With PET-OMAD-S (machine-learned potential), we obtain for Mg₂S₆TiZr (R3, #146) (uniaxial strain ∥ [112̄0]: -2%) a lowest optical phonon at the zone centre (negative if imaginary) of 92.32 cm⁻¹.
With PBEsol, we obtain for CrNSiTi (R3m, #160) (+1% (0001) biaxial strain) a theoretical band gap of 0.00 eV.
With PBE, we obtain for GeMn₅NiSn (Amm2, #38) (uniaxial strain ∥ [001]: -1.5%, transverse dimensions constant) a theoretical band gap of 0.00 eV.
Calculations on Ga2TeSe (P3m1) (-0.8% uniaxial strain along [11-20]) with PBE+D3(BJ) (remark: doubtful: the gap is so narrow that the bands may be inverted) yield an electron effective mass of 0.07 electron masses.
With WC, we obtain for Ru3Ir (Pmm2) (remark: doubtful: it includes the strain energy of another functional's geometry) a formation energy of -0.05 eV per atom.
Calculations on NbCo6Ge3Si3 (P6mm) (+1.5% shear strain between [0001] and [1-100]) with PBE yield a density of states within about 0.4 eV of the Fermi level of 0.665 states/eV per atom.
With PW91, we obtain for HfS₂Se₂Ti (C2, #5) an electron effective mass of 1.31 electron masses.
With PBE, we obtain for cubic mercury(II) telluride (F4̄3m, #216) (remark: without LO-TO splitting) a highest zone-center phonon of 97 cm⁻¹. Measurements on HgTe (zinc blende, F-43m) find a highest zone-centre phonon of 116 cm⁻¹ (film, 1.5 K, resonant Raman scattering).
With PBEsol, we obtain for a sheet of GeSb₂SeTe₃ (uniaxial strain of +1.2% in the sheet plane, transverse to the shortest primitive vector) an energy relative to the unstrained cell of 0.806 meV/atom and a uniaxial stress, positive in tension of 0.995 N/m.
With MACE-MPA-0 (machine-learned potential), we obtain for N₆NbTa₂V₃ (P6̄, #174) (+3% biaxial strain in (0001), no Poisson relaxation) an energy relative to the unstrained cell of 34.32 meV/atom and a mean in-plane stress, positive in tension of 15.75 GPa.
Calculations on As₂Br₂PtTa (Pm, #6) (uniaxial strain ∥ [010]: -0.5%) with PBE+D3(BJ) yield a density of states within about 0.2 eV of the Fermi level of 0.359 states/eV per atom.
With r²SCAN, we obtain for CrN₄NbW₂ (P3m1, #156) a formation energy of -0.56 eV per atom.
With r²SCAN, we obtain for InAu3O2 (Cmme) a volume of 19.0 Å³ per atom.
With HSE06@PBE, we obtain for Al₂GaP₃ (Cmc2₁, #36) (Cmc21 site ordering, fraction of unlike pairs = 44%) a theoretical smallest direct gap of 2.598 eV.
With r2SCAN0, we obtain for Mg2AsI (P3m1) (-0.75% biaxial strain in the (10-10) plane) a theoretical band gap of 3.41 eV.
With PBE, we obtain for NbS₄W (P2₁/c, #14) (5 GPa) a volume of 17.4 Å³ per atom.
With LDA, we obtain for AlGa (R3̄m, #166) (+1.5% (101̄0) biaxial strain) a volume of 16.5 Å³ per atom.
With MACE-MPA-0 (machine-learned potential), we obtain for Hg₃Mg₂S₈Zn₃ (P3m1, #156) (+1% (0001) biaxial strain) an energy relative to the unstrained cell of 1.387 meV/atom and a mean in-plane stress, positive in tension of 0.940 GPa.
Calculations on Cu₃Pt (R3̄m, #166) with PBE yield a theoretical band gap of 0.00 eV. When Cu3Pt (disordered fcc (A1), Fm-3m) is measured, the band gap is 0 eV (metallic, no gap).
With GFN1-xTB (tight binding), we obtain for GeSi₄ (C2, #5) a volume of 22.4 Å³ per atom.
With PBEsol, we obtain for Cu2FeSnSe4 (I-42m) a lattice constant a of 5.671 Å, a lattice constant c of 11.09 Å, a density of 5.752 g/cm³, a mean distance to the nearest neighbour of 2.403 Å, a shortest distance from Sn to its first shell of neighbours of 2.639 Å and a longest distance from Sn to its first shell of neighbours of 2.639 Å. Measurements on it find a = 5.705 Å (tetragonal) and a density of 5.63 g/cm³ (tetragonal, calculated from X-ray cell).
Calculations on ClHg₂I (I4mm, #107) (uniaxial strain ∥ [110]: +3%, transverse dimensions constant) with rev-vdW-DF2 yield a theoretical smallest direct gap of 2.291 eV.
With CHGNet 0.3.0+D3(BJ) (machine-learned potential), we obtain for 19H-carborundum (P3m1, #156) (+1.2% (0001) biaxial strain) a volume of 10.4 Å³ per atom. Experiment gives unstrained SiC (P3m1) a volume of 10.34 Å³/atom (diffraction).
Calculations on GeO₂Zn (P4mm, #99) (lattice parameters set to SnGeO₂ values) with PBE0@PBE yield a theoretical smallest direct gap of 3.611 eV.